[r2SCAN+rVV10] In3AsP2 in Cc: ΔHf = -0.4 eV per atom
[DFT (r2SCAN)] orthorhombic YF3 in Pnma: binding energy Eb of the Frohlich hole polaron = 840 meV, electron Fröhlich polaron binding energy = 494 meV
[HSE06 + spin-orbit coupling] InTeSe3 in P21/m: Seebeck coefficient S of the undoped material in its most conductive direction at 300 K = -1 μV/K, Seebeck coefficient S of the undoped material in its most conductive direction at 600 K = 0 μV/K, Seebeck coefficient S of the undoped material in its most conductive direction at 900 K = 1 μV/K, thermopower S at 300 K (undoped, direction of second-highest electrical conductivity) = 4 μV/K, thermopower S at 600 K (undoped, direction of second-highest electrical conductivity) = 11 μV/K, thermopower S at 900 K (undoped, direction of second-highest electrical conductivity) = 22 μV/K
[r2SCAN + spin-orbit coupling] Ba2SrB2S6 in C2/m, negative charge carriers (e⁻): thermopower at 600 K for a doping level of 1e+18 cm⁻³ = -610 μV/K, thermopower at 600 K for a doping level of 1e+19 cm⁻³ = -414 μV/K, thermopower at 600 K for a doping level of 1e+20 cm⁻³ = -233 μV/K, thermopower at 600 K for a doping level of 1e+21 cm⁻³ = -105 μV/K
[r2SCAN+U] CaCrF6 in R-3: one-dimensional r.m.s. amplitude of vibration of calcium atoms at 298 K = 0.135 Å, one-dimensional r.m.s. amplitude of vibration of chromium atoms at 298 K = 0.118 Å, one-dimensional r.m.s. amplitude of vibration of fluorine atoms at 298 K = 0.164 Å
[PBEsol + spin-orbit coupling] HfI3 in P63/mcm: critical temperature Tc (Coulomb pseudopotential μ* = 0.10) = 0.46 K, critical temperature Tc (Coulomb pseudopotential μ* = 0.16) = 0.00 K
[DFT (r2SCAN)] HfCuSiAs in P4/nmm, Hf 4f level, reference: hafnium, in space group 194: electron binding energy with the Fermi level taken as zero = 14.83 eV, core-level ΔEb = 0.63 eV, initial-state contribution to the binding energy shift = 0.51 eV, final-state screening contribution to the chemical shift = 0.12 eV
[r2SCAN+rVV10] ZnMnAl4Se8 in P-4, at 300 K: lattice thermal conductivity along the a axis within a single 100 nm grain = 3.4 W/(m·K), lattice thermal conductivity along the b axis within a single 100 nm grain = 3.4 W/(m·K), lattice thermal conductivity κL of an individual 100 nm crystallite along the c axis = 3.7 W/(m·K)
[DFT (r2SCAN)] BeZnSn2As4 in I-4: elastic constant C11 = 102 GPa, elastic constant C12 = 47.3 GPa, elastic constant C13 = 46.0 GPa, elastic constant C33 = 105 GPa, elastic constant C44 = 51.5 GPa, elastic constant C66 = 52.6 GPa
[r2SCAN+rVV10] CaCuMnTe3 in P21/m, 300 K (remark: metallic, and in good metals electrons carry most of the heat; the lattice part leaves out scattering by electrons, so may be too high): lattice thermal conductivity along the a axis within a single 100 nm grain = 0.58 W/(m·K), lattice thermal conductivity along the b axis within a single 100 nm grain = 1.3 W/(m·K), lattice thermal conductivity κL of an individual 100 nm crystallite along the c axis = 0.62 W/(m·K)
[HSE06 + spin-orbit coupling] Ag2MgSnS4 in I-4, p-type carriers: peak thermoelectric power factor per relaxation time at 300 K = 11 ×10¹⁰ W/(m K² s), peak thermoelectric power factor per relaxation time at 600 K = 30 ×10¹⁰ W/(m K² s), peak thermoelectric power factor per relaxation time at 900 K = 45 ×10¹⁰ W/(m K² s)
[r2SCAN + spin-orbit coupling] SrCaSn2Te4 in P2/m, negative charge carriers (e⁻): thermopower at 900 K for a doping level of 1e+18 cm⁻³ = -601 μV/K, thermopower at 900 K for a doping level of 1e+19 cm⁻³ = -408 μV/K, thermopower at 900 K for a doping level of 1e+20 cm⁻³ = -238 μV/K, thermopower at 900 K for a doping level of 1e+21 cm⁻³ = -120 μV/K
[DFT (r2SCAN)] BaSn(PO4)2 in P-3: rms thermal displacement of Ba atoms parallel to c at 298 K = 0.099 Å, square root of the mean-square displacement (MSD) of Ba along an axis normal to c at 298 K = 0.101 Å, rms thermal displacement of Sn atoms parallel to c at 298 K = 0.074 Å, square root of the mean-square displacement (MSD) of Sn along an axis normal to c at 298 K = 0.066 Å, rms thermal displacement of P atoms parallel to c at 298 K = 0.080 Å, square root of the mean-square displacement (MSD) of P along an axis normal to c at 298 K = 0.068 Å
[r2SCAN and r2SCAN+rVV10] Ga3AsSe3 in Cm (remark: signs depend on the cell's orientation): electrooptic constant r51 = -1.07 pm/V, electrooptic constant r13 = -0.75 pm/V, electrooptic constant r62 = 0.62 pm/V, electrooptic constant r33 = -0.46 pm/V
[DFT (r2SCAN)] Na2MgGeO4 in Pc: theoretical band-gap energy = 4.0 eV
[HSE06 + spin-orbit coupling] Ba4Ta2WO12 in R3m, electrons: thermopower at 600 K for a doping level of 1e+18 cm⁻³ = -642 μV/K, thermopower at 600 K for a doping level of 1e+19 cm⁻³ = -444 μV/K, thermopower at 600 K for a doping level of 1e+20 cm⁻³ = -250 μV/K, thermopower at 600 K for a doping level of 1e+21 cm⁻³ = -110 μV/K
[DFT (r2SCAN)] Sr6MnN5 in P63/mcm, 600 K: lattice thermal conductivity along the a axis within a single 100 nm grain = 1.2 W/(m·K), lattice thermal conductivity along the b axis within a single 100 nm grain = 1.2 W/(m·K), lattice thermal conductivity κL of an individual 100 nm crystallite along the c axis = 1.3 W/(m·K)
[HSE06 + spin-orbit coupling] ThNBr in P4/nmm, electrons: peak thermoelectric power factor per relaxation time at 300 K = 3.3 ×10¹⁰ W/(m K² s), peak thermoelectric power factor per relaxation time at 600 K = 9.4 ×10¹⁰ W/(m K² s), peak thermoelectric power factor per relaxation time at 900 K = 16 ×10¹⁰ W/(m K² s)
[r2SCAN+rVV10 and r2SCAN] Ba2GeTe4 in Ama2: effective e33 along the optimum direction = 0.53 C/m2, max. longitudinal piezo coefficient d = 22.1 pC/N, largest piezoelectric shear constant d = 42.5 pC/N, magnitude of the hydrostatic piezoelectric coefficient dh = 4.3 pC/N, max. longitudinal piezo voltage constant g = 171 mV m/N, highest thickness coupling coefficient k_t² = 5.7 %
[r2SCAN + spin-orbit coupling] ordered In0.25Al0.75N in Cm, p-type carriers: peak thermoelectric power factor per relaxation time at 300 K = 12 ×10¹⁰ W/(m K² s), peak thermoelectric power factor per relaxation time at 600 K = 24 ×10¹⁰ W/(m K² s), peak thermoelectric power factor per relaxation time at 900 K = 39 ×10¹⁰ W/(m K² s)
[DFT (r2SCAN)] ZnScAlO4 in Imma, 300 K: median phonon mean free path for heat conduction = 86 nm, κ-weighted median phonon speed = 4.2 km s⁻¹, median relaxation time of heat-carrying phonons = 18 ps
[DFT (r2SCAN)] ZrSi2-type HfSi2: electron-phonon coupling strength = 0.25, share of the total EPC constant due to the three lowest-frequency phonon branches = 23 %, superconducting transition temperature = 0.00 K, Tc^aniso = 0.00 K, Sommerfeld constant γ including the electron-phonon factor (1 + λ) = 1.9 mJ/(K² mol of formula units), spin-summed Fermi-level DOS = 0.21 per eV per atom
[HSE06 + spin-orbit coupling] RbBa4Sb3O in I4/mcm, p-type carriers: thermopower at 300 K for a doping level of 1e+18 cm⁻³ = 568 μV/K, thermopower at 300 K for a doping level of 1e+19 cm⁻³ = 372 μV/K, thermopower at 300 K for a doping level of 1e+20 cm⁻³ = 195 μV/K, thermopower at 300 K for a doping level of 1e+21 cm⁻³ = 64 μV/K
[r2SCAN+U and HSE06] La2CuFeO6 in C2/m: electronic part of the relative permittivity (εel) = 8.19, ε0 − ε∞ = 22.1, real part of the refractive index = 2.86, birefringence Δn = 0.098, electronic zero-frequency reflectivity R(0) = 0.232, electronic contribution to the polarizability = 19.9 Å³ per formula unit
[DFT (r2SCAN)] ScZr2N3 in Immm: first-neighbor distance r(Sc–N) = 2.26 Å, first-neighbor distance r(Zr–N) = 2.26 Å
[r2SCAN+rVV10] K2NiVS4 in Fddd: one-dimensional r.m.s. amplitude of vibration of potassium atoms at 0 K = 0.068 Å, one-dimensional r.m.s. amplitude of vibration of nickel atoms at 0 K = 0.051 Å, one-dimensional r.m.s. amplitude of vibration of vanadium atoms at 0 K = 0.044 Å, one-dimensional r.m.s. amplitude of vibration of sulfur atoms at 0 K = 0.059 Å
[r2SCAN + spin-orbit coupling] Y3Cu3Sb4 in I-43d, p-type carriers (remark: The undoped crystal's own electrons and holes change the coefficient by 10 μV/K or more up to 10¹⁹ per cm³ at 600 K and up to 10²⁰ at 900 K, and the second set's often at heavier doping and lower temperature too. Those values, of which some even have their sign reversed, hang on the gap, and on giving electrons and holes the same relaxation time. r2SCAN usually makes a gap too narrow. HSE06 gives these bands a gap of 0.51 eV): thermopower at 900 K for a doping level of 1e+18 cm⁻³ = -86 μV/K, thermopower at 900 K for a doping level of 1e+19 cm⁻³ = 4 μV/K, thermopower at 900 K for a doping level of 1e+20 cm⁻³ = 266 μV/K, thermopower at 900 K for a doping level of 1e+21 cm⁻³ = 119 μV/K
[r2SCAN+rVV10] spinel Lu2MnSe4, 300 K: median phonon mean free path for heat conduction = 110 nm, κ-weighted median phonon speed = 1.8 km s⁻¹, median relaxation time of heat-carrying phonons = 52 ps
[DFT (r2SCAN)] hexagonal Gd2O2S in P-3m1: volume = 17 Å3/atom [experiment: volume 17.15 Å³/atom (293 K, diffraction)]
[DFT (r2SCAN)] YNiGa4 in Cmcm: (1/ρ)(dρ/dT) at 300 K = 0.35 % per K, electrical resistivity at 77 K = 3.9 μΩ-cm, 8 nm wire resistivity at 300 K along the best of three axes = 31 μΩ-cm, current-weighted average electron MFP ⟨ℓ⟩ at 300 K = 7.8 nm, Drude relaxation time at 300 K = 9.7 fs, carrier thermal conductivity at 300 K according to the Wiedemann–Franz law = 34 W/(m·K)
[DFT (r2SCAN)] V2O3(SeO4)2 in C2/c, 600 K: lattice thermal conductivity along the a axis = 2.1 W/(m·K), lattice thermal conductivity along the b axis = 1.4 W/(m·K), lattice thermal conductivity κl in the c direction = 1.6 W/(m·K)
[PBEsol + spin-orbit coupling] Hf2InC MAX phase: plasma energy ħω_p = 4.0 eV, root mean square electron velocity on the Fermi surface = 0.65 ×10⁶ m/s, Allen–Dynes logarithmically averaged phonon energy = 19 meV, ħω̄_2 = 31 meV, EPC constant λ × second moment of the phonon energy ⟨ω²⟩ = 150 meV², λ-weighted median phonon energy = 17 meV